compound & space group & system & theory & remark & calculated minimum direct energy gap [eV] & experiment \\
\hline
Al$_{3}$B$_{5}$N$_{8}$ & No. 25 & at 2 GPa & PBE & - & 3.630 & - \\
ordered AlP$_{0.2}$As$_{0.6}$Sb$_{0.2}$ & No. 8 & - & LAK & - & 1.712 & - \\
Ca$_{3}$Zn$_{6}$As$_{3}$BiP$_{2}$ & No. 157 & +1.6% uniaxial strain along [11-20] & TPSS & - & 0.298 & - \\
ordered Mg$_{0.5}$Zn$_{0.5}$O & No. 166 & - & LDA (VWN) & - & 2.051 & Mg0.5Zn0.5O (alloy, P63mc): band gap 4.5 eV (film) \\
Rb2LiLuCl6 & R-3m & on the lattice of Cs2LiLuCl6 & HSE06 & - & 6.519 & - \\
hexagonal boron nitride & - & -2.4% uniaxial strain along [1-100] & r2SCAN & - & 4.192 & BN (hexagonal (h-BN), P63/mmc): smallest direct gap 6.4 eV (film, 300 K, photocurrent spectroscopy) \\
ordered ZnGa$_{0.5}$Al$_{1.5}$O$_{4}$ & No. 8 & +1.5% biaxial strain in the (001) plane, other dimensions held & PBE & - & 2.001 & - \\
Ba$_{2}$HfS$_{4}$ & No. 139 & +1.5% biaxial strain in the (100) plane & HSEsol & - & 1.778 & - \\
cubic PZO & No. 221 & - & WC & - & 2.357 & - \\
BaCaNI & Pmm2 & at 1 GPa & LAK & doubtful: the gap is so narrow that the bands may be crossed or inverted & 0.868 & - \\
Cd$_{2}$HgTe$_{3}$ & No. 156 & - & B3LYP & - & 1.211 & - \\
willemite-II silicon nitride & No. 220 & - & LDA & - & 4.093 & Si3N4 (Fd-3m): band gap 5.05 eV \\
BiTaO4 & Cmmm & started as Cmmm & PBEsol0 & - & 3.497 & BiTaO4 (P-1): band gap 2.77 eV (powder, UV-visible diffuse reflectance) \\
ordered HfS$_{0.5}$Se$_{1.5}$ & No. 164 & P-3m1 order with 25% unlike pairs & HSE06@PBE & - & 2.129 & HfS0.5Se1.5 (alloy, P-3m1): band gap 1.35 eV (300 K, optical absorption edge) \\
YSc$_{3}$GaN$_{5}$ & No. 107 & on the lattice of YSc3InN5 & B3LYP & - & 1.799 & - \\
ordered ZnS$_{0.5}$Se$_{0.5}$ & No. 156 & +1% biaxial strain in the (0001) plane & HSE06@PBE & - & 2.541 & - \\
beta-quartz silica & - & +1.5% uniaxial strain along [1-100] & HSE06 & - & 7.721 & unstrained SiO2 (P42/mnm): optical gap 8.75 eV (single crystal, 290 K, optical absorption threshold) \\
ordered MgS$_{0.5}$Te$_{0.5}$ & No. 156 & - & PBEsol0 & - & 2.916 & - \\
Mo2S3Se & - & sheet, +0.5% biaxial strain in its plane & vdW-DF-cx & - & 1.674 & - \\
GeSi2N4 & Cc & -2.25% biaxial strain in the (001) plane & HSE06@PBE & - & 5.239 & - \\
titanium nitride bromide & - & sheet & PBE & - & 0.615 & - \\
MgSiO3 & R3c & - & PBEsol & - & 5.496 & MgSiO3 (enstatite, Pbca): band gap 8.8 eV (300 K, normal-incidence specular reflectance) \\
cristobalite-type germania & No. 92 & -1.6% biaxial strain in the (001) plane & r2SCAN & - & 3.738 & unstrained GeO2 (rutile, P42/mnm): band gap 4.6 eV \\
ordered Sn$_{0.5}$Si$_{0.5}$O$_{2}$ & No. 65 & -0.5% uniaxial strain along [001] & GW (G0W0 from PBE) & - & 3.724 & - \\
lead-tin yellow type I (Pb$_{2}$SnO$_{4}$) & No. 135 & +2.4% biaxial strain in the (100) plane & PBE & - & 2.079 & - \\
Sr$_{3}$O$_{2}$Se & No. 164 & - & mBJ & - & 3.521 & - \\
ordered Ga$_{0.2}$Al$_{0.8}$Sb & No. 44 & -0.75% biaxial strain in the (010) plane & HSE06@PBE & - & 1.797 & Ga0.2Al0.8Sb (alloy, F-43m): band gap 1.49 eV (300 K, cast ingot, p-type 8.6e17 to 2.8e18 cm-3, optical) \\
BaCaTi2O6 & P4mm & +1% uniaxial strain along [110] & PBE & - & 2.301 & - \\
ZrSSe & No. 12 & - & HSEsol & - & 1.113 & - \\
Ba$_{2}$OTe & No. 156 & - & HSE06 & - & 2.018 & Ba2OTe (P4/nmm): band gap 2.93 eV (single crystal, optical absorption edge) \\
2H-SnS2 & P-3m1 & -2.4% biaxial strain in the (0001) plane, other dimensions held & GW (G0W0 from PBE) & - & 2.785 & unstrained SnS2 (P-3m1): smallest direct gap 2.88 eV (optical measurement) \\
GeSiN$_{2}$O & No. 9 & -3% biaxial strain in the (001) plane & PBE0@PBE & - & 6.381 & - \\